- Al2Re2SiZn (space group P4mm, #99): r²SCAN formation energy -0.14 eV per atom
- Li2IrZn (space group F-43m): r²SCAN formation energy -0.21 eV per atom
- RhZn2 (space group Pnma, #62): r²SCAN formation energy -0.42 eV per atom
- Cs2Pt7 (space group P6/m, #175): r²SCAN formation energy -0.07 eV per atom
- Bi2Mg2Sr (space group P-3m1, #164): r²SCAN formation energy -0.76 eV per atom
- K2NiF6 (space group Fm-3m): r²SCAN formation energy -2.50 eV per atom [experimental value: formation enthalpy -1963 kJ/mol (at 298 K, by solution calorimetry)]
- NaErMgCl6 (space group Fdd2): r2SCAN+rVV10 formation energy -2.40 eV per atom
- AlNaS2 (space group I-42d, #122): r2SCAN+rVV10 formation energy -1.41 eV per atom
- YNbN2Cl2 (space group I4mm): r2SCAN+D4 formation energy -1.84 eV per atom
- CsLuO2 (space group P21/m, #11): r2SCAN+rVV10 formation energy -2.90 eV per atom
- OSe3W (space group C2/c, #15): r2SCAN+rVV10 formation energy -0.62 eV per atom
- B2CLuNi2 (space group I4/mmm, #139): r²SCAN formation energy -0.55 eV per atom
- CoFeO6Sr2 (space group P4/mmm, #123): r2SCAN+U formation energy -2.05 eV per atom
- BaCu8Sc (space group R-3m, #166), spin polarization neglected: r²SCAN formation energy -0.02 eV per atom
- rock-salt IRb (space group Fm-3m, #225): r2SCAN+rVV10 formation energy -1.71 eV per atom [experimental value: formation enthalpy -330.5 kJ/mol (NaCl type, 298 K)]
- BBa2H4P (space group R3m, #160): r²SCAN formation energy -0.77 eV per atom